First-principles data

PET-OMAD-S (machine-learned potential) run on MgGeS3 in R-3 finished: volume = 18.7 Å³ per atom
PBEsol run on GaAlN2 in R3m finished: volume = 10.9 Å³ per atom
PET-MAD-S 1.6 (machine-learned potential) run on In5Sn in R32 finished: volume = 26.3 Å³ per atom
r2SCAN run on CaZn2Sb2 in P-3m1, -1% biaxial strain in the (0001) plane finished: volume = 25.1 Å³ per atom [measured: unstrained CaZn2Sb2 (P-3m1): volume = 25.50 Å³/atom (diffraction)]
RPBE run on tetragonal CaC2 finished: volume = 16.9 Å³ per atom [measured: CaC2 (P-1): volume = 16.32 Å³/atom (diffraction)]
PET-OMAD-S (machine-learned potential) run on V in Im-3m finished: volume = 12.9 Å³ per atom [measured: volume = 13.85 Å³/atom (diffraction)]
MACE-MPA-0 (machine-learned potential) run on zinc-blende CdS finished: volume = 26.3 Å³ per atom [measured: volume = 24.81 Å³/atom (diffraction)]
PET-MAD-S 1.6 (machine-learned potential) run on LuBi2O4Cl in P4/mmm finished: volume = 16.4 Å³ per atom [measured: volume = 16.18 Å³/atom (diffraction)]
PET-OMat-S (machine-learned potential) run on bcc Bi finished: volume = 32.5 Å³ per atom [measured: Bi (R-3m): volume = 35.07 Å³/atom (78 K, diffraction)]
r2SCAN run on rock-salt LiCl in Fm-3m, -3% biaxial strain in the (110) plane finished: volume = 15.8 Å³ per atom [measured: unstrained LiCl (Fm-3m): volume = 17.00 Å³/atom (diffraction)]
LDA run on L12 ScAl3 finished: volume = 16.3 Å³ per atom
PBEsol run on A15 Ta3Au finished: volume = 17.3 Å³ per atom [measured: volume = 17.78 Å³/atom (diffraction)]
PBEsol run on Li3Sb in Fm-3m finished: volume = 17.2 Å³ per atom [measured: volume = 17.64 Å³/atom (diffraction)]
PET-OMAD-S (machine-learned potential) run on WN in P63/mmc finished: volume = 10.0 Å³ per atom [measured: WN (P-6m2): volume = 10.23 Å³/atom (diffraction)]
PBEsol run on YAlN2 in P3m1, +1% biaxial strain in the (0001) plane finished: volume = 14.2 Å³ per atom
PBEsol run on Hf2TiN3 in P-3m1 finished: volume = 10.7 Å³ per atom
PET-OMAD-S (machine-learned potential) run on Sr3Ca in Pm-3m finished: volume = 48.8 Å³ per atom
MS2 run on LaGa6 in Pm-3m finished: volume = 27.9 Å³ per atom
PBE run on fluorite-type LuH2 in Fm-3m finished: volume = 10.5 Å³ per atom [measured: volume = 10.62 Å³/atom (diffraction)]
PBEsol run on Li8SO3 in Pm-3m finished: volume = 9.7 Å³ per atom
PBEsol run on zinc-blende BeS in F-43m, -1.5% uniaxial strain along [111] finished: volume = 14.0 Å³ per atom
r2SCAN run on bcc K, -2.4% biaxial strain in the (110) plane finished: volume = 74.3 Å³ per atom [measured: unstrained K (Im-3m): volume = 72.23 Å³/atom (78 K, diffraction)]
r2SCAN run on Ti3AlC in Pm-3m, -1.5% biaxial strain in the (001) plane finished: volume = 14.1 Å³ per atom
PET-OMAD-S (machine-learned potential) run on CaGaGeH in P3m1 finished: volume = 16.9 Å³ per atom [measured: volume = 17.90 Å³/atom (diffraction)]
PBE+D3(BJ) run on B1 CaS finished: volume = 22.4 Å³ per atom [measured: volume = 23.03 Å³/atom (diffraction)]
PW91 run on wurtzite ZnS in P63mc, +1% uniaxial strain along [0001] finished: volume = 20.7 Å³ per atom [measured: unstrained ZnS (P63mc): volume = 19.81 Å³/atom (diffraction)]
optB88-vdW run on face-centered cubic Hf finished: volume = 22.3 Å³ per atom [measured: Hf (P63/mmc): volume = 22.35 Å³/atom (diffraction)]
LDA run on Zn2SeTe in P-4m2, +3% uniaxial strain along [001] finished: volume = 24.2 Å³ per atom
r2SCAN run on YAuSn in P63mc finished: volume = 23.5 Å³ per atom [measured: volume = 22.87 Å³/atom (diffraction)]
PET-OMAD-S (machine-learned potential) run on CsCl-type NiAl, at 7.5 GPa finished: volume = 11.2 Å³ per atom [measured: NiAl (Pm-3m) at ambient pressure: volume = 11.96 Å³/atom (diffraction)]
r2SCAN run on face-centered cubic Pt, at 3 GPa finished: volume = 15.1 Å³ per atom [measured: Pt (Fm-3m) at ambient pressure: volume = 15.09 Å³/atom (diffraction)]
PET-MAD-S 1.6 (machine-learned potential) run on LaIrSi3 in I4mm finished: volume = 18.1 Å³ per atom [measured: volume = 18.04 Å³/atom (diffraction)]